Crystal  Symmetry  Case  Method  Remark  Result  lab value
Mn2GeB  Pmn21  -  PBEsol  -  D(E) averaged from about 0.2 eV below to about 0.2 eV above EF 0.702 states/eV per atom; spin polarisation in the vicinity of the Fermi level -19.93 %; maximum site-projected spin moment 1.818 μ_B  -
NbNiSi  F-43m, No. 216  -  PBEsol  -  D(E) averaged from about 0.2 eV below to about 0.2 eV above EF 0.895 states/eV per atom; Fermi-surface average of vF 3.240 10⁵ m/s  -
Li2VGaO4  P2/m, No. 10  on the lattice of Li2VAlO4  PBE  -  D(E) averaged from about 0.2 eV below to about 0.2 eV above EF 0.316 states/eV per atom; spin polarisation in the vicinity of the Fermi level 99.98 %; maximum site-projected spin moment 1.791 μ_B  -
SnO  C2/m  -  rev-vdW-DF2  -  D(E) averaged from about 0.2 eV below to about 0.2 eV above EF 0.160 states/eV per atom  -
L12 YAl3  Pm-3m, No. 221  -  AM05  -  D(E) averaged from about 0.2 eV below to about 0.2 eV above EF 0.311 states/eV per atom; Fermi-surface average of vF 7.880 10⁵ m/s  -
BeAl  P-6m2, No. 187  at 8 GPa  LAK  -  D(E) averaged from about 0.2 eV below to about 0.2 eV above EF 0.356 states/eV per atom; Fermi-surface average of vF 12.55 10⁵ m/s  -
eta-Cu2In  P63/mmc  -  AM05  -  D(E) averaged from about 0.2 eV below to about 0.2 eV above EF 0.180 states/eV per atom  -
ordered CrS0.5Se0.5  P3m1, No. 156  on the lattice of Mn2SSe  PW91  -  D(E) averaged from about 0.2 eV below to about 0.2 eV above EF 0.716 states/eV per atom; Fermi-surface average of vF 2.742 10⁵ m/s; spin polarisation in the vicinity of the Fermi level 100 %; maximum site-projected spin moment 3.471 μ_B  -
CoNiB2  P21/m  -1.6% uniaxial strain along [001]  PBEsol  doubtful: the average over energy may be far from the value at the Fermi level itself, and can even change the other way  D(E) averaged from about 0.2 eV below to about 0.2 eV above EF 0.460 states/eV per atom  -
HfTaNbC3  P3m1, No. 156  -2% uniaxial strain along [0001]  PBE  -  D(E) averaged from about 0.2 eV below to about 0.2 eV above EF 0.268 states/eV per atom; E_strain 6.916 meV per atom; stress along the uniaxial loading direction (positive for tension) -9.084 GPa  -
MnCoPd2  Pmmm, No. 47  +2.4% biaxial strain in the (100) plane  r2SCAN  -  D(E) averaged from about 0.2 eV below to about 0.2 eV above EF 0.720 states/eV per atom; Fermi-surface average of vF 3.819 10⁵ m/s; spin polarisation in the vicinity of the Fermi level -62.21 %; maximum site-projected spin moment 4.058 μ_B  -
ZnGeN2  P-6m2, No. 187  on the lattice of ZnSiN2  PBE  doubtful  D(E) averaged from about 0.2 eV below to about 0.2 eV above EF 0.168 states/eV per atom  -
ordered PdGe0.5Si0.5  Pmn21, No. 31  +0.75% uniaxial strain along [001]  PBE  -  D(E) averaged from about 0.2 eV below to about 0.2 eV above EF 0.275 states/eV per atom; E_strain 0.259 meV per atom; stress along the uniaxial loading direction (positive for tension) 0.763 GPa  -
PtCoSi2  Pmc21  -  LDA (VWN)  -  D(E) averaged from about 0.2 eV below to about 0.2 eV above EF 0.244 states/eV per atom  -
Zn3Bi2  Pn-3m, No. 224  -  r2SCAN  -  D(E) averaged from about 0.2 eV below to about 0.2 eV above EF 0.223 states/eV per atom  -
NaSn2As2  R-3m, No. 166  +1.2% uniaxial strain along [1-100]  r2SCAN  -  D(E) averaged from about 0.2 eV below to about 0.2 eV above EF 0.277 states/eV per atom  -
FeCoB2  P21/m, No. 11  -  LDA  -  D(E) averaged from about 0.2 eV below to about 0.2 eV above EF 0.738 states/eV per atom; spin polarisation in the vicinity of the Fermi level -59.65 %; maximum site-projected spin moment 0.907 μ_B  -
theta-Al2Cu  I4/mcm, No. 140  -  r2SCAN  doubtful: the k-mesh, or the interpolation on it, may be too coarse  D(E) averaged from about 0.2 eV below to about 0.2 eV above EF 0.318 states/eV per atom  -
cubic perovskite BaNbO3  Pm-3m  at 6 GPa  PW91  -  D(E) averaged from about 0.2 eV below to about 0.2 eV above EF 0.243 states/eV per atom  -
AlCu  R-3m  -  LDA  -  D(E) averaged from about 0.2 eV below to about 0.2 eV above EF 0.328 states/eV per atom  -
Ru3Pd2Ge2Si3  Cmmm, No. 65  at 4.5 GPa  PBE  -  D(E) averaged from about 0.2 eV below to about 0.2 eV above EF 0.310 states/eV per atom  -
ordered Cd0.5Zn0.5S0.5Se0.5  Amm2, No. 38  on the lattice of PbZnSSe  LDA  -  D(E) averaged from about 0.2 eV below to about 0.2 eV above EF 0.234 states/eV per atom; Fermi-surface average of vF 4.532 10⁵ m/s  -
Pb4C3Ge  Amm2, No. 38  -  PBEsol  -  D(E) averaged from about 0.2 eV below to about 0.2 eV above EF 0.194 states/eV per atom  -
ordered Ti0.75Hf0.25  P63/mmc, No. 194  on the lattice of Ti3Al  PBEsol  -  D(E) averaged from about 0.2 eV below to about 0.2 eV above EF 0.991 states/eV per atom  -
B3 HfN  -  -  PBEsol  -  D(E) averaged from about 0.2 eV below to about 0.2 eV above EF 0.317 states/eV per atom; total-energy difference E − E_P63/mmc 330.7 meV per atom  -
hcp Co  P63/mmc  -  PBE  -  D(E) averaged from about 0.2 eV below to about 0.2 eV above EF 0.869 states/eV per atom; spin polarisation in the vicinity of the Fermi level -66.11 %; maximum site-projected spin moment 1.714 μ_B  ordered moment 1.71 μB (powder, for Co)
HfCrCSi  R3m  at 6 GPa  r2SCAN  -  D(E) averaged from about 0.2 eV below to about 0.2 eV above EF 0.444 states/eV per atom; Fermi-surface average of vF 2.439 10⁵ m/s  -
La2MoFeSi2  P-4m2  -  PBEsol  -  D(E) averaged from about 0.2 eV below to about 0.2 eV above EF 1.180 states/eV per atom; spin polarisation in the vicinity of the Fermi level -23.19 %; maximum site-projected spin moment 2.081 μ_B  -
Si2GeSn  P3m1  -3% uniaxial strain along [11-20]  LDA  -  D(E) averaged from about 0.2 eV below to about 0.2 eV above EF 0.097 states/eV per atom; E_strain 7.309 meV per atom; stress along the uniaxial loading direction (positive for tension) -3.368 GPa  -
MgCuAsBr  P4/mmm  -  PW91+SOC  -  D(E) averaged from about 0.2 eV below to about 0.2 eV above EF 0.597 states/eV per atom; Fermi-surface average of vF 4.341 10⁵ m/s  -
IrCo  R-3m  +1.6% uniaxial strain along [11-20], other dimensions held  LDA  not the ground state  D(E) averaged from about 0.2 eV below to about 0.2 eV above EF 1.512 states/eV per atom; Fermi-surface average of vF 3.744 10⁵ m/s; spin polarisation in the vicinity of the Fermi level -6.63 %; maximum site-projected spin moment 1.334 μ_B; E_strain 5.822 meV per atom; stress along the uniaxial loading direction (positive for tension) 9.464 GPa  -
WVTe4  -  freestanding sheet  r2SCAN+rVV10  -  D(E) averaged from about 0.2 eV below to about 0.2 eV above EF 0.425 states/eV per atom  -